Within PBE+rVV10L, orthorhombic TiMoSe$_4$ in Imma is found to have a V/N of 20.8 A^3/atom.

tetragonal K$_2$SnBr$_6$ (ε_[100] = +1%, uniaxial) was studied in PBE, where its V/N equals 35.7 A^3/atom.

rhombohedral K$_3$NaCrCl$_6$ in R$\bar{3}$m (at a pressure of 4 GPa) was studied in LDA, where its V/N equals 22.8 A^3/atom.

Within r2SCAN, tetragonal HfSiO$_4$ in I4$_1$md (at a pressure of 15 GPa) is found to have a V/N of 9.6 A^3/atom. In experiments on HfSiO4 (I41/amd) at ambient pressure, the volume is 10.73 Å³/atom (diffraction).